rhombohedral Ni3 Ru1 Sn4 [R3, #146]; RPBE; volume 17.3 A^3/atom
cubic Cl1 F6 K2 Pb1 [Fm-3m, #225], at 2 gigapascals; PET-OMAD-S (machine-learned potential); volume 19.4 A^3/atom
rhombohedral O8 Si1 Sn2 W1 [R3m, #160]; PET-OMat-S (machine-learned potential); volume 27.3 A^3/atom
trigonal B5 N6 Sb1 [P3m1, #156]; SevenNet-l3i5 (machine-learned potential); volume 7.4 A^3/atom
orthorhombic Mn1 Ni1 [Amm2, #38], at 10 gigapascals; SevenNet-l3i5 (machine-learned potential); volume 10.4 A^3/atom; vs experimental value: Mn1 Ni1 (P4/mmm) at ambient pressure: volume = 11.89 Å³/atom (diffraction)
tetragonal As1 H1 Li4 [I4₁/a, #88]; PET-MAD-S 1.6 (machine-learned potential); volume 15.3 A^3/atom
8H-zinc sulphide, +1% uniaxial deformation along [0001]; r2SCAN; volume 19.6 A^3/atom; vs experimental value: unstrained ZnS (8-layer polytype, P63mc): volume = 19.71 Å³/atom (diffraction)
trigonal Al2 Si2 Sr1 [P-3m1, #164], +2% uniaxial deformation along [0001]; CHGNet 0.3.0 (machine-learned potential); volume 23.0 A^3/atom
diopside (CaMgSi2O6) [C2/c], +0.75% uniaxial strain along [010]; rigid-ion Morse (force field); volume 11.3 A^3/atom; vs experimental value: unstrained CaMgSi2O6 (C2/c): volume = 10.93 Å³/atom (10 K, diffraction)
cubic K1 La1 Nb1 O6 Zr1 [F-43m, #216]; PET-OMAD-S (machine-learned potential); volume 13.5 A^3/atom
In2PSb [P4/mmm]; r2SCAN; volume 24.8 A^3/atom
La6AgIn [P-6m2]; r2SCAN; volume 31.7 A^3/atom
hexagonal barium disilicide [P6/mmm, #191], at 2 gigapascals; PBEsol; volume 23.4 A^3/atom; vs experimental value: BaSi2 (P6/mmm) at ambient pressure: volume = 26.87 Å³/atom (diffraction)
tetragonal Co1 Cu1 Ti2 [P4mm, #99]; EAM (force field); volume 14.5 A^3/atom
Ru6Ir [P-3m1]; PBEsol; volume 13.4 A^3/atom
titanium nitride; RPBE; volume 9.8 A^3/atom; vs experimental value: volume = 9.49 Å³/atom (diffraction)